Calculations on Na2Tl3Br5 (space group C2/m) with PET-OMat-S (machine-learned potential) yield a cell volume per atom of 34 Å^3/atom.
Calculations on Ag2SiAs2 (space group I-42d) with DFT (PBEsol) yield a cell volume per atom of 20 Å^3/atom.
With DFT (PBEsol), we obtain for MgZn4S3Se2 (space group I-4m2) a cell volume per atom of 21 Å^3/atom.
Calculations on Zn4N2HF (space group F222) with MS1 yield a cell volume per atom of 11 Å^3/atom.
Calculations on B8P6SbAs (space group Amm2) with PET-OMat-S (machine-learned potential) yield a cell volume per atom of 13 Å^3/atom.
Calculations on SrSO2 (space group Aea2) with DFT (LDA) yield a cell volume per atom of 15 Å^3/atom.
Calculations on tetragonal germanium phosphide with r2SCAN+D3(BJ) yield a cell volume per atom of 18 Å^3/atom. When GeP (C2/m) is measured, the volume is 20.75 Å³/atom (90 K, diffraction).
Calculations on La2CoAg (space group P21/m) with DFT (PBEsol) yield a cell volume per atom of 24 Å^3/atom.